Computed values

When ZrPt3S3Se5 (space group Pm) is calculated with HSE06+D3(BJ), the volume is 20 Å³/atom. When Ti<sub>6</sub>RuAlC<sub>4</sub> (space group P-6m2) is calculated with r2SCAN meta-GGA, the volume is 12 Å³/atom. We ran r2SCAN meta-GGA on Na2TlNbO4 (space group I-42m) (-3% biaxial strain in the (001) plane) and found that its volume is 17 Å³/atom. As measured, NaC (I41/acd) has a volume of 18.01 Å³/atom (diffraction). When disodium acetylide (space group P-62m) is calculated with GGA-PBEsol, the volume is 16 Å³/atom. We ran SevenNet-l3i5 (machine-learned potential) on MgTi<sub>2</sub>Au<sub>3</sub> (space group P4/mmm) (remark: doubtful: it relaxed to a cell whose proportions differ from the given one's by over 8%) and found that its volume is 18 Å³/atom. We ran r2SCAN meta-GGA on Ga2Al3P5 (space group R3m) (at 4 GPa) and found that its volume is 20 Å³/atom. We ran GGA-PBEsol on BaSrZnCd3Al2Si2 (space group P1) and found that its volume is 22 Å³/atom. We ran AM05 on MgCd<sub>3</sub>Te<sub>2</sub>S<sub>2</sub> (space group Fmm2) and found that its volume is 29 Å³/atom.